First-principles data

Calculations on rock-salt PbSe [Fm-3m] (+0.8% biaxial strain in the (001) plane) with PET-OMat-S (machine-learned potential) yield a volume of 30.5 Å^3/atom. Experiment gives unstrained PbSe (Fm-3m) a volume of 28.45 Å³/atom (120 K, diffraction).
With GGA-PBEsol, we obtain for Pb2TiTaO6 [P4/mmm] (-0.8% uniaxial strain along [110]) a volume of 12.6 Å^3/atom.
Calculations on wurtzite GaAs [P63mc] (+2.4% uniaxial strain along [0001]) with GFN1-xTB (tight binding) yield a volume of 24.4 Å^3/atom. Measurements on unstrained GaAs (F-43m) find a volume of 22.59 Å³/atom (diffraction).
With SCAN, we obtain for wurtzite HgS a volume of 25.7 Å^3/atom. In experiments on HgS (F-43m), the volume is 25.05 Å³/atom (diffraction).
Calculations on Ta2Nb3N5 [C2/m] (at 12 GPa) with GGA-PBEsol yield a volume of 10.2 Å^3/atom.
Calculations on HgSnN2 [R3m] with PET-MAD-S 1.6 (machine-learned potential) yield a volume of 16.3 Å^3/atom.
With GGA-PBEsol, we obtain for TaTiW2 [P2/m] a volume of 16.1 Å^3/atom.
Calculations on FeCl2 [Pnn2] with GGA-PBEsol yield a volume of 19.2 Å^3/atom. Experimentally, FeCl2 (R-3m) has a volume of 21.91 Å³/atom (diffraction).
Calculations on La3MnBr3 [Pm-3m] (AFM, alternating (001) planes) with GGA-PBE yield a volume of 32.5 Å^3/atom.
With PBE+D3, we obtain for high quartz (SiO2) (+0.5% strain applied along the [0001] axis) a volume of 13.8 Å^3/atom. Experiment gives unstrained SiO2 (P6222) a volume of 13.23 Å³/atom (diffraction).
Calculations on NbW2Mo [C2/m] (C2/m-ordered, unlike-pair fraction 44%) with GGA-PBEsol yield a volume of 16.0 Å^3/atom.
Calculations on Ta6CN2 [P312] (+0.8% biaxial strain in the (10-10) plane) with r²SCAN yield a volume of 13.6 Å^3/atom.
Calculations on InGa3N4 [P3m1] with GGA-PBEsol yield a volume of 12.4 Å^3/atom.
With GGA-PBE, we obtain for alpha-Si3N4 (under biaxial strain of +1.6% in the (10-10) plane) a volume of 10.9 Å^3/atom. In the lab, unstrained Si3N4 (P31c) shows a volume of 10.49 Å³/atom (diffraction).
Calculations on Mo2SSe3 [P-3m1] with PBE+D3(BJ) yield a volume of 19.1 Å^3/atom.
With rev-vdW-DF2, we obtain for BP [P-6m2] a volume of 16.0 Å^3/atom. In experiments on BP (F-43m), the volume is 11.68 Å³/atom (diffraction).
Calculations on Pt5SSe5Te4 [P3m1] with PBE+D3(BJ) yield a volume of 21.0 Å^3/atom.
Calculations on PbTiO2Se [P4/mmm] with GGA-PBEsol yield a volume of 16.2 Å^3/atom.
Calculations on Ga2Al2N3As [P3m1] (+1% strain applied along the [11-20] axis) with PBE+D4 yield a volume of 13.3 Å^3/atom.
With PBE+U, we obtain for RbAgMnO3 [Pna21] a volume of 17.0 Å^3/atom.
With LDA, we obtain for otavite (CdCO3) [R-3c] a volume of 11.1 Å^3/atom. Measurements on it find a volume of 11.39 Å³/atom (diffraction).
With MACE-MPA-0+D3(BJ) (machine-learned potential), we obtain for In5PAs2Sb2 [Imm2] (+3% biaxial strain in the (001) plane) a volume of 30.7 Å^3/atom.
With LDA, we obtain for Fe3Al [Fm-3m] a volume of 11.0 Å^3/atom.
With PBE+D3(BJ), we obtain for Ga8Se7S [P3m1] a volume of 24.2 Å^3/atom.
With GGA-PBE, we obtain for Ti2Co3Al3 [P-4m2] (-1.5% biaxial strain in the (001) plane) a volume of 13.1 Å^3/atom.
Calculations on WTiO4 [Pnc2] (-2.4% strain applied along the [100] axis) with PET-OMAD-S (machine-learned potential) yield a volume of 10.6 Å^3/atom.
With vdW-DF-cx, we obtain for SnMgO2 [P4mm] a volume of 17.5 Å^3/atom.
Calculations on cubic LaAlO3 (under biaxial strain of +0.8% in the (001) plane) with r²SCAN+rVV10 yield a volume of 10.9 Å^3/atom. Measurements on unstrained LaAlO3 (Pm-3m) find a volume of 11.11 Å³/atom (diffraction).
Calculations on CaCdF4 [R-3m] (under biaxial strain of +2.25% in the (10-10) plane) with PET-OMat-S (machine-learned potential) yield a volume of 14.2 Å^3/atom.
With GGA-PBEsol, we obtain for ZrS2 [Pca21] (+1.5% strain applied along the [100] axis) a volume of 19.5 Å^3/atom.
Calculations on Ge2ZrTiO6 [Fm-3m] with PBE+U yield a volume of 13.0 Å^3/atom.
Calculations on Ta4GeC3 [P-43m] with r²SCAN yield a volume of 16.1 Å^3/atom.